Volume: calculated and measured

### Ho2NiB4O10 (P21/c)
| source | value | notes |
|---|---|---|
| experiment | 9.02 Å³/atom | diffraction |
| r²SCAN+U | 8.9 Å³/atom | calculated |

### C2H4Cl2Pt (P-1)
| source | value | notes |
|---|---|---|
| experiment | 14.11 Å³/atom | 293 K, diffraction |
| r²SCAN+rVV10 | 13.34 Å³/atom | calculated |

### C8H7NO4S (P-1)
| source | value | notes |
|---|---|---|
| experiment | 10.22 Å³/atom | 150 K, diffraction |
| r²SCAN+rVV10 | 9.79 Å³/atom | calculated |

### YCI (C2/m)
| source | value | notes |
|---|---|---|
| experiment | 24.03 Å³/atom | diffraction |
| GGA-PBEsol | 24.2 Å³/atom | calculated |
| GGA-PBE | 27.23 Å³/atom | calculated |
| LDA | 23.12 Å³/atom | calculated |